Computed values

- TiPtS2Se2 (Pm): SevenNet-l3i5+D3(BJ) (machine-learned potential) formation energy -0.83 eV/atom
- Si3CGe2 (P3m1), +3% isotropic strain within the (0001) plane: DFT-PBEsol cell length a 3.752 Å, c-axis lattice parameter 9.008 Å, theoretical density 3.652 g cm⁻³, average nearest-neighbor distance 2.178 Å, minimum first-shell distance around C 1.901 Å, distance from carbon to the furthest atom in its first coordination sphere 1.901 Å
- LiH2OBr (Cmcm): PET-OMat-S (machine-learned potential) volume per atom 12.9 A^3/atom; vs experiment: volume 12.80 Å³/atom (diffraction)
- SnGeSb4Te8 (P2/m): DFT-r2SCAN DOS near EF (about ±0.4 eV) 0.387 states/eV per atom
- rock salt lanthanum monosulfide, at 0.5 GPa: DFT-PBEsol cell length a 5.793 Å, theoretical density 5.841 g cm⁻³, average nearest-neighbor distance 2.897 Å, minimum first-shell distance around La 2.897 Å, distance from lanthanum to the furthest atom in its first coordination sphere 2.897 Å, relative volume variation -0.549 %; vs experiment: LaS (cubic, Fm-3m) at ambient pressure: a = 5.854 Å, density 5.61 g/cm³ (298 K)
- ZnMgO2 (P3m1), +3% biaxial (0001) strain at constant perpendicular cell length: PET-OMAD-S (machine-learned potential) total energy per atom referenced to zero strain 19.19 meV per atom, average in-plane stress (σxx + σyy)/2 (tensile > 0) 8.087 GPa
- Pb2SSe (P4/mmm), -2.4% isotropic strain within the (001) plane: PET-MAD-S 1.6 (machine-learned potential) total energy per atom referenced to zero strain 14.95 meV per atom, average in-plane stress (σxx + σyy)/2 (tensile > 0) -3.784 GPa
- CoNi3Si4 (Pm): DFT-PBEsol volume per atom 11.7 A^3/atom
- SnCdO2 (P4/nmm): HSEsol theoretical lowest direct band-gap energy E_dir 1.720 eV
- Sn2NiCuAg4 (Pm), -1.2% isotropic strain within the (010) plane: PET-OMat-S (machine-learned potential) volume per atom 17.3 A^3/atom
- NiPtFe2 (Cmmm): DFT-PBEsol magnetic moment 1.65 μB per atom
- anti-Ruddlesden-Popper Sr4Sb2O (I4/mmm): RPBE elastic stiffness c13 21.72 GPa, elastic stiffness c33 71.90 GPa, elastic stiffness c44 24.04 GPa, Poisson's ratio (Voigt–Reuss–Hill average) 0.225, polycrystalline P-wave velocity 4.113 km/s, transverse acoustic velocity vT in polycrystalline form 2.451 km/s
- NbAs2O6 (Pbca): SevenNet-l3i5 (machine-learned potential) (remark: without LO-TO splitting) highest phonon wavenumber at q = 0 (without LO–TO splitting) 878 cm⁻¹
- WHfCSi (R3m), +1.6% biaxial (0001) strain at constant perpendicular cell length: DFT-PBEsol theoretical bandgap 0.00 eV
- stannite-type ZnCu2GeTe4, +3% strain applied along the [001] axis: DFT (LDA) total energy per atom referenced to zero strain 3.419 meV per atom, uniaxial stress σ (positive in tension) 1.434 GPa
- niobium (Nb): rSCAN K0 176 GPa; vs experiment: bulk modulus 163.78 GPa (298 K)